According to vdW-DF3-opt2, Sb₈Te₃ (No. 166) has a volume of 32 Å³/atom.
In experiments on Cd2Nb2O7 (Fd-3m), the volume is 12.67 Å³/atom (diffraction). At the RPBE level, Cd₂Nb₂O₇ (No. 227) (compare: mixture) shows a volume in RPBE of 13.47 Å³ per atom and a formation energy in RPBE of -1.961 eV per atom.
According to r2SCAN+rVV10, for its lowest face, Nb₅Se₂S₂ (No. 12) has a surface energy of 0.99 J/m² and a work function of 3.64 eV.
According to RPBE, the (011̄3) facet of Fe₃Co₄Ge₂ (No. 164) has an adsorption energy of H by RPBE of -0.58 eV.
According to r²SCAN, Nb₂Co₃Si (No. 194) has a formation energy of -0.4 eV/atom.
According to r²SCAN, the (101) surface of LaIrGe3 (I4mm) has a surface energy of 1.2 J/m2.
According to HSE, Sr₃GeS₄ (No. 31) has a calculated least direct gap of 2.75 eV and a calculated band gap with spin-orbit coupling of 2.74 eV.
According to B3LYP, BaCa₇Zn₂₄O₃₂ (No. 1) (non-spin-polarized) has a volume of 14 Å³/atom.
At the r2SCAN+rVV10 level, Cu₂HgGeSeS₃ (No. 8) shows a magnetic moment of 0.0 μB/atom.
At the r2SCAN+rVV10 level, Hg2UO4 (P-1) (no spin) shows a calculated band gap of 1.3 eV.
At the band alignment in G0W0 (on r2SCAN's bands) level, the (111) facet of Ca₂PbO₄ (No. 55) shows an ionisation energy by G0W0 of 6.36 eV and an electron affinity by G0W0 at the most stable face of 3.20 eV.
According to r2SCAN+rVV10, the (100) facet of Hg₃InI₄ (No. 63) has a work function of 5.0 eV.
Experimentally, HgF2 (Fm-3m) has a cohesive energy of 2.25 eV per atom (heats of formation). According to r²SCAN, cubic HgF₂ has a density of 9.28 g/cm³, an energy above competing phases of -220 meV/atom and a cohesive energy of 2.35 eV/atom.
At the r²SCAN level, Hg₁₁Cd₁₂CoO₂₄ (No. 12) shows a bulk modulus of 92 GPa.
According to RPBE, the (11-3) surface of Ca2VWO6 (P21/c) has an adsorption energy of H by RPBE of -0.95 eV.
According to r²SCAN, AgIn2AsS2 (I-4m2) has a magnetic moment of 0.0 μB/atom.
According to HSE, BaSn3O4 (P-62c) has a calculated band gap of 2.6 eV.
According to r²SCAN, interstitial He in MgZr₂N (No. 166) has a binding energy of one added He atom of -1.77 eV, a volume that one added He atom takes up of 5.2 Å³ and a change of the cell's net moment with one He atom added of 0.00 μB.
At the RPBE level, the (100) surface of Ca5Pt2 (C2/c) shows an adsorption energy of H by RPBE of -0.46 eV, an adsorption energy of CH3 by RPBE of 0.34 eV and an adsorption energy of H less that of CH3 by RPBE of -0.80 eV.
At the HSE level, kesterite-type Cu₂MgSnSe₄ shows a calculated least direct gap of 0.99 eV and a calculated band gap with spin-orbit coupling of 0.91 eV.
According to r2SCAN+rVV10, the (110) facet of Na₆GaAs₃ (No. 14) has a surface energy of 0.5 J/m2.
According to r²SCAN, interstitial Na in Zr₄N₃ (No. 12) (remark: with the framework broken) has a binding energy of one added Na atom of -6.31 eV.
At the r²SCAN level, BaPtSn (No. 62) shows a bulk modulus of 65 GPa.
According to r²SCAN, ThIrSi₃ (No. 107) has a density of 9.54 g/cm³, an energy above competing phases of -16 meV/atom, a cohesive energy of 6.27 eV/atom and a states at Fermi level of 0.35 per eV per atom.